Calculated properties

1. ordered Mg1.5Zn1.5As2 (No. 111): PET-OMat-S (machine-learned potential) (remark: without LO-TO splitting) highest zone-center phonon 317 cm-1
2. PaIr3 (No. 221), (001)-plane biaxial strain: -2.4%: DFT-PBEsol (remark: without LO-TO splitting) highest zone-center phonon 189 cm-1
3. SrGaGeH (No. 156): DFT-r2SCAN (remark: without LO-TO splitting) highest zone-center phonon 1189 cm-1
4. CdCl2-type CoCl2, ε_biax = -2.25% in the (0001) plane, all other strains zero: rev-vdW-DF2 (remark: without LO-TO splitting) highest zone-center phonon 265 cm-1
5. SiO2 (No. 180), (0001)-plane biaxial strain: +0.5%: non-SCC DFTB (tight binding) (remark: without LO-TO splitting) highest zone-center phonon 1207 cm-1 [experimental value: unstrained SiO2 (P42/mnm): highest zone-centre phonon = 966.2 cm⁻¹ (Raman)]
6. rock-salt GeC (Fm-3m): PET-OMat-S (machine-learned potential) (remark: without LO-TO splitting) highest zone-center phonon 201 cm-1
7. LiAg (No. 221), same cell size and shape as ScAg: PW91 (remark: without LO-TO splitting) highest zone-center phonon 228 cm-1
8. BaAl2HfO6 (No. 121): SevenNet-l3i5 (machine-learned potential) (remark: without LO-TO splitting) highest zone-center phonon 672 cm-1
9. ZrSiGe2 (No. 156): MACE-MPA-0 (machine-learned potential) (remark: without LO-TO splitting) highest zone-center phonon 332 cm-1
10. 1T-HfSe2 (P-3m1): r2SCAN+rVV10 (remark: without LO-TO splitting) highest zone-center phonon 222 cm-1
11. In4PAs2Sb (No. 25): GFN1-xTB (tight binding) (remark: without LO-TO splitting) highest zone-center phonon 326 cm-1
12. WMoS2Se2 (No. 187), (0001)-plane biaxial strain: +2.4%: GFN1-xTB (tight binding) (remark: doubtful: it relaxed to a cell whose proportions differ from the given one's by over 8%; without LO-TO splitting) highest zone-center phonon 384 cm-1
13. In5Ga3Se6S2 (No. 156): PET-MAD-S 1.6+D3(BJ) (machine-learned potential) (remark: without LO-TO splitting) highest zone-center phonon 294 cm-1
14. CaCdCl4, 2D slab, same cell size and shape as CaZnCl4: MACE-MPA-0 (machine-learned potential) (remark: without LO-TO splitting) highest zone-center phonon 276 cm-1
15. Cd2AsI (No. 156), +1.5% shear deformation between [0001] and [1-100]: revPBE+D3 (remark: without LO-TO splitting) highest zone-center phonon 217 cm-1
16. AgAl2S4 (No. 139): PET-OMat-S (machine-learned potential) (remark: without LO-TO splitting) highest zone-center phonon 553 cm-1
17. InGaAsSb (P3m1): CHGNet 0.3.0 (machine-learned potential) (remark: without LO-TO splitting) highest zone-center phonon 151 cm-1
18. GeSi5 (No. 156), (0001)-plane biaxial strain: +2.25%: optB88-vdW (remark: without LO-TO splitting) highest zone-center phonon 485 cm-1
19. willemite-II Si3N4, at p = 16 GPa: PW91 (remark: without LO-TO splitting) highest zone-center phonon 978 cm-1 [experimental value: Si3N4 (beta, P63/m) at ambient pressure: highest zone-centre phonon = 1045 cm⁻¹ (ceramic, 300 K, micro-Raman)]
20. CuAu-ordered GaAlN2 (P-4m2): DFT-PBEsol (remark: without LO-TO splitting) highest zone-center phonon 688 cm-1
21. Al2PAs (R3m), -3% uniaxial strain along [0001]: DFT-PBEsol (remark: without LO-TO splitting) highest zone-center phonon 434 cm-1
22. ordered Sc0.75Al0.25N (No. 12), +6.75% shear deformation between [100] and [010]: DFT-r2SCAN (remark: without LO-TO splitting) highest zone-center phonon 706 cm-1
23. SrZrO3 (No. 221), same cell size and shape as BaZrO3: DFT-PBE (remark: without LO-TO splitting) highest zone-center phonon 481 cm-1
24. AgInCl4 (No. 12), (100)-plane biaxial strain: -0.75%: PET-OMAD-S+D3(BJ) (machine-learned potential) (remark: without LO-TO splitting) highest zone-center phonon 296 cm-1